DFT results

Task: estimate the DFT-PBEsol result for CuAl in P3m1.
Answer: mean density of states in a window of roughly ±0.2 eV centred on EF 0.309 states/eV per atom, average Fermi velocity 7.319 10⁵ m/s, ħω_p (directional average) 6.960 eV, basal-plane Drude plasma energy ħω_p 6.904 eV, Drude plasma frequency for light polarized along c 7.071 eV and orientation-averaged ρλ product 10.02 10⁻¹⁶ Ω m²

Q: What does DFT-r2SCAN give for rock salt cadmium(II) telluride in Fm-3m (-4.5% equibiaxial strain in (001))?
A: The mean density of states in a window of roughly ±0.2 eV centred on EF is 0.259 states/eV per atom, the average Fermi velocity is 6.495 10⁵ m/s, the E(ε) − E(0) is 42.13 meV atom⁻¹ and the direction-averaged in-plane stress σip (positive for tension) is -5.888 GPa.

Q: What does DFT-PBEsol give for Nb4VN5 in R-3m?
A: The mean density of states in a window of roughly ±0.2 eV centred on EF is 0.541 states/eV per atom.

Task: estimate the DFT-PBE result for AgCu2Sn in Pmmn.
Answer: mean density of states in a window of roughly ±0.2 eV centred on EF 0.258 states/eV per atom

Task: estimate the DFT (LDA) result for ordered Hf0.5Zr0.5N in P-6m2 (+2.4% biaxial strain in (0001), no Poisson relaxation).
Answer: mean density of states in a window of roughly ±0.2 eV centred on EF 0.263 states/eV per atom, E(ε) − E(0) 27.80 meV atom⁻¹ and direction-averaged in-plane stress σip (positive for tension) 15.53 GPa

Task: estimate the DFT-PBEsol result for L10 FePd in P4/mmm (at 5 GPa).
Answer: mean density of states in a window of roughly ±0.2 eV centred on EF 0.604 states/eV per atom, average Fermi velocity 4.794 10⁵ m/s, spin polarisation near the Fermi level -56.78 % and largest local spin magnetic moment μ_spin 2.837 μ_B
Experimentally, FePd (P4/mmm) at ambient pressure has an ordered moment of 3.01 μB (for Fe, extrapolated from room temperature to 0 K, by neutron diffraction).

Task: estimate the DFT-PBE result for Pd4Se in P-42_1c (-0.5% equibiaxial strain in (001)).
Answer: mean density of states in a window of roughly ±0.2 eV centred on EF 0.472 states/eV per atom

Task: estimate the SCAN result for Heusler LaAg2In (+3% equibiaxial strain in (110)).
Answer: mean density of states in a window of roughly ±0.2 eV centred on EF 0.381 states/eV per atom, average Fermi velocity 6.258 10⁵ m/s, E(ε) − E(0) 10.01 meV atom⁻¹ and direction-averaged in-plane stress σip (positive for tension) 2.454 GPa